Computed values

According to PBE, the B2NP (11-20) surface in P3m1 (7.2 Å slab) (remark: doubtful: it includes the strain energy of another functional's geometry) has a γ_surf of -0.08 J m⁻².
According to LDA, the Mo4Nb3 (001) surface in C2/m (7.1 Å slab) (remark: doubtful: it includes the strain energy of another functional's geometry) has a γ_surf of 3.46 J m⁻².
According to r2SCAN+D3(BJ), Ga2InSe3 in Cm has a cell volume per atom of 26.1 Å³ per atom.
Experiment gives GaN (F-43m) a C11 of 285 GPa (4.7 K, picosecond acoustics). Experiment gives GaN (F-43m) a Young's modulus of 293 GPa (film, Berkovich nanoindentation), a C12 of 149 GPa (film, 515 nm, 295 K, surface Brillouin scattering) and a C44 of 157.7 GPa (film, 515 nm, 295 K, surface Brillouin scattering). Experiment gives GaN (P63mc) a shear modulus of 123 GPa (isotropic average of measured elastic constants) and a Poisson's ratio of 0.18 (single crystal, 298 K). At the PBE level, zinc-blende GaN in F-43m shows a Hill-averaged shear modulus G_H of 102.4 GPa, a VRH-averaged elastic modulus E of 256.3 GPa, an elastic tensor component C11 of 253.1 GPa, an elastic tensor component C12 of 131.2 GPa, an elastic tensor component C44 of 145.0 GPa and a Poisson's ratio ν_H in the Hill approximation of 0.251.
According to rev-vdW-DF2, In substituting for Sn (3-fold site) in Sn2CGe in R3m (1 in 14) (remark: doubtful: it includes the strain energy of another functional's geometry) has a substitution energy of -0.38 eV.
According to PBEsol, a neutral O interstitial in CaF2 in Pnma (24-atom cell, Ca-rich) has a formation energy of 3.01 eV.
As measured, ZnF2 (P42/mnm) has a volume of 11.55 Å³/atom (diffraction). According to SevenNet-0 (machine-learned potential), ZnF2 in Fm-3m has a cell volume per atom of 10.8 Å³ per atom.
According to PBEsol, the (110) surface of GaVS4 in Cmcm (11.3 Å film) has a γ_surf of 0.82 J m⁻².
According to PBE+D3(BJ), a neutral In interstitial in In4Se3S in P3m1 (32-atom cell, from the pure elements) has a formation energy of 1.41 eV.
According to PBEsol, Ge3Si11C2 in Cm has an enthalpy of formation of 0.22 eV/atom.
At the r2SCAN level, the (11-20) surface of Ti3HfCN3 in R3m (4.6 Å film) shows a DOS within ~0.2 eV of E_F of 0.391 states/eV per atom.
At the LDA level, a substitutional Cl impurity at the N site (next to 1 Ti and 5 Zr) in TiZr3N4 in P4/mmm (site fraction 1/16) shows a DOS within ~0.4 eV of E_F of 0.396 states/eV per atom.
At the MACE-MPA-0 (machine-learned potential) level, MgBa2 in I4/mcm (remark: without LO-TO splitting) shows a highest Γ-point phonon frequency of 129 cm-1.
At the PET-OMAD-S (machine-learned potential) level, AlSc4N5 in I4/m shows a cell volume per atom of 10.6 Å³ per atom.
At the r2SCAN level, the (100) surface of HfTiO4 in C2/m (10.0 Å film) shows an ionization potential of 6.26 eV.
At the MS2 level, InAlO3 in R32 shows a computed maximum gap around the Fermi energy of 2.799 eV and a computed gap between the highest occupied and lowest unoccupied levels of 2.799 eV.